Computed values

At the r²SCAN + SOC level, C2H7N3S [P21/c] shows a SOC-induced valence-band spin splitting of 0.00 meV, a valence-band spin-splitting coefficient α of 0.00 eV Å, a conduction band spin-splitting energy of 0.00 meV and a coefficient α of the linear-in-k spin splitting in the conduction band of 0.00 eV Å. According to DFT (r2SCAN), Ti2NiGa [P4/mmm] has a R(450 nm) of 52 %, a R(550 nm) of 51 %, a R(633 nm) of 50 % and a R(650 nm) of 50 %. At the r²SCAN+U level, Ac2MoSbO8 [P-1] shows an effective electron mass along a direction 4° from [010] of 2.7 m_0 and an electron effective mass along a direction 3° from [10−1] of 15 m_0. At the DFT (r2SCAN) level, Sr3Pd2Al2 [Pbcm] shows an enthalpy of formation of -0.56 eV atom⁻¹. According to hybrid DFT (HSE06), Bi2NiHfO6 [P21/c] has a theoretical E_g of 3.90 eV. As measured, UGeO4 (I41/a) has a volume of 12.09 Å³/atom (diffraction). At the r²SCAN+U level, UGeO4 [I41/a] shows a volume per atom of 12.2 Å³ per atom. According to hybrid DFT (HSE06), Mn3Sb5O9I3 [P-1] has a theoretical E_g^dir of 3.27 eV and a theoretical E_g (with SOC) of 3.13 eV. At the DFT (r2SCAN) level, Pt14CuGe [Cmmm] shows a NN Pt–Ge separation of 2.60 Å, a NN Pt–Cu separation of 2.61 Å and a nearest-neighbour Pt–Pt distance of 2.70 Å. According to DFT (r2SCAN), MgRhIr2 [Imm2] has a CIE L* of 85, a color coordinate a* of 0.00, a yellowness (b*) of 0.00 and a CIELAB chroma of 0.00. According to r²SCAN+rVV10, C12H22CdCl2N4S2 [P-1] has a V_zz at the Cl nucleus of 6.02 ×10²¹ V/m², an electric field gradient asymmetry η at the chlorine nucleus of 0.69, a magnitude of e²qQ/h at the Cl site of 11.9 MHz and a highest ν_NQR(Cl) of 6.40 MHz. According to DFT (r2SCAN), Tb3ReB7 [Cmcm] has a C44 of 158 GPa, a C55 of 170 GPa and a C66 of 133 GPa. At the DFT (r2SCAN) level, the 119Sn Mössbauer spectrum of skutterudite Sn3Ir2S3 [R-3] shows a mean isomer shift δ with respect to CaSnO3 or SnO2 of 2.07 mm/s. According to DFT (r2SCAN), CaIrIn2Ga2 [Pmma] has a mean imaginary dielectric constant ε₂ due to interband transitions at wavelengths of 800 to 2500 nm of 18. At the DFT (r2SCAN) level, NbNiRhCu [I-4m2] shows a real part ε_1 of the complex permittivity for 633 nm light of 6.9 and a dielectric loss factor ε″ at 633 nm wavelength of 30. According to DFT (r2SCAN), Y3Ni4Ga4 [Immm] has a gallium 4p occupation number per atom of 2.5 and a Ga 4p-band center vs. E_F (occupied states) of -2.60 eV. At the r²SCAN+rVV10 level, RbLi2AcBr6 [R-3] shows a DOS effective mass m_d* of the conduction band of 0.45 m_0, a conduction band effective density of states N_c at room temperature of 7.5e+18 cm^-3, a spacing of the two lowest CBs of 0.60 eV, a hole effective mass of 4.9 m_0, a density of states effective mass of holes of 8.9 m_0 and an effective DOS N_v (T = 300 K) of 6.7e+20 cm^-3. At the DFT (r2SCAN) level, Sc2IrGa2 [P4/mbm] shows a ħω_p of 3.85 eV, a square root of the mean-square Fermi velocity of 4.55 ×10⁵ m/s, an interconnect figure of merit ρλ of 15.5 ×10⁻¹⁶ Ω m², an ω_p,min of 2.23 eV, a largest principal plasma frequency of 5.87 eV and a resistivity × MFP along the best axis of 6.84 ×10⁻¹⁶ Ω m². According to r²SCAN shifted to the HSE06 gap + SOC, CaBiF5 [P21/c] has a long-wavelength refractive index of 1.67, a high-frequency dielectric constant of 2.78, a n(589 nm) of 1.69, a Δn(λ → ∞) of 0.054, an optical birefringence at 589 nm of 0.057 and an Abbe value of 43. According to r²SCAN+rVV10, CsInCl2 [C2/m] has a mean Bader atomic volume of cesium of 38.7 Å^3, a mean Bader atomic volume of indium of 34.7 Å^3 and a mean Bader atomic volume of chlorine of 34.0 Å^3. According to DFT (r2SCAN), Y8SiP3Se4 [R-3m] has a maximum ρλ over the transport axes of 25.5 ×10⁻¹⁶ Ω m². According to r²SCAN+rVV10, Rb4Cd3SnBr12 [Im-3m] has a volume per atom of 33.9 Å³ per atom. At the DFT (r2SCAN) level, La2ScRh4As3 [P-4m2] shows a mean Bader atomic volume of lanthanum of 20.8 Å^3, a mean Bader atomic volume of scandium of 11.1 Å^3, a mean Bader atomic volume of rhodium of 19.8 Å^3 and a mean Bader atomic volume of arsenic of 19.2 Å^3. According to r²SCAN+rVV10, C14H13Cl2NO3 [P-1] has an energy above the hull (EAH) of 321 meV/atom, a cohesive energy of 4.85 eV atom⁻¹ and a calculated density of 1.54 g/cm^3. According to DFT (r2SCAN), BaNb2N4 [Cc] has an energy above the hull (EAH) of 39 meV/atom, a cohesive energy of 6.02 eV atom⁻¹ and a calculated density of 4.65 g/cm^3.